First-principles data

| formula | symmetry | system | method | volume per atom [A^3/atom] | experiment |
|---|---|---|---|---|---|
| monoclinic ErGdV₂Mn₂ | #12 | - | PBE+U | 18.2 | - |
| wurtzite CdSe | #186 | -1.5% uniaxial strain along [0001] | PBEsol | 27.9 | unstrained CdSe (P63mc): volume 28.05 Å³/atom (diffraction) |
| cubic Rb₃Bi | - | -0.75% uniaxial strain along [111] | LDA | 40.8 | - |
| cubic TiS₂ | #205 | - | LDA | 17.1 | TiS2 (C2/m): volume 39.12 Å³/atom (diffraction) |
| inverse perovskite Ca₃SnO | - | +2.25% uniaxial strain along [001] | LDA | 21.5 | unstrained Ca3SnO (Pm-3m): volume 22.59 Å³/atom (diffraction) |
| 4H-ZnS | - | +0.8% biaxial strain in the (10-10) plane | PBEsol | 19.4 | unstrained ZnS (4-layer polytype, P63mc): volume 19.81 Å³/atom (diffraction) |
| cubic Pb₂HfTiO₆ | #225 | +2% biaxial strain in the (001) plane | MACE-MPA-0 (machine-learned potential) | 13.8 | - |
| TaV2MoSe6 | R3 | +0.75% biaxial strain in the (0001) plane | SevenNet-0 (machine-learned potential) | 20.5 | - |
| orthorhombic PdPtSi₂ | #31 | - | r2SCAN | 14.9 | - |
| rutile TiO₂ | #136 | -2.4% uniaxial strain along [001] | PBE+D3(BJ)-ATM | 10.4 | unstrained TiO2 (P42/mnm): volume 10.40 Å³/atom (diffraction) |
| Ti4Ir7Co | C2/m | - | PBEsol | 15.1 | - |
| tetragonal Pb₂ZnSn₂Te₅ | #99 | - | PET-MAD-S 1.6 (machine-learned potential) | 31.2 | - |
| monoclinic ScTaO₄ | #4 | - | PBE | 11.2 | - |
| cubic perovskite CsMgF₃ | - | - | PET-MAD-S 1.6+D3(BJ) (machine-learned potential) | 14.6 | - |
| Heusler LiAg₂In | #225 | - | r2SCAN | 17.8 | volume 17.72 Å³/atom (diffraction) |
| Al2ZnO4 spinel | Fd-3m | - | rigid-ion Morse (force field) | 9.3 | volume 9.44 Å³/atom (diffraction) |
| tetragonal CrAsO₄ | #82 | - | CHGNet 0.3.0 (machine-learned potential) | 16.1 | - |
| orthorhombic SnGeSi₂O₈ | #35 | +3.6% uniaxial strain along [100] | PBEsol | 9.5 | - |
| cubic YAu₂Tl | #225 | at 0.5 GPa | PBEsol | 20.9 | - |
| monoclinic BeCd₂ZnSe₄ | #6 | - | PET-MAD-S 1.6 (machine-learned potential) | 24.1 | - |
| HfVO4 | Cmmm | - | PBEsol | 11.0 | - |
| orthorhombic NaMgVO₄ | #63 | - | PBEsol | 11.9 | - |
| rhombohedral Ga₅PAs₄ | #160 | +1% biaxial strain in the (0001) plane | r2SCAN | 22.6 | - |
| In2MnF4 | I4/mmm | - | r2SCAN | 17.2 | - |
| orthorhombic Hf₃Si₄N₇ | #71 | - | PET-MAD-S 1.6 (machine-learned potential) | 9.8 | - |
| trigonal HgTe | #154 | at 2 GPa | r2SCAN | 30.1 | HgTe (F-43m) at ambient pressure: volume 34.01 Å³/atom (diffraction) |
| trigonal PbSn₂C₃ | #156 | - | PBEsol | 16.7 | - |
| rhombohedral Rb₄LiF₅ | #166 | - | PBEsol | 19.1 | - |
| TiPtSe4 | P2/m | - | vdW-DF2 | 24.8 | - |
| monoclinic RuCo₄Si₁₀ | #12 | at 8 GPa | PBE | 12.6 | - |
| orthorhombic In₂Al₂AsSb₃ | #44 | at 0.5 GPa | PBE | 25.4 | - |
| monoclinic W₃HfO₈ | #10 | - | r2SCAN | 11.5 | - |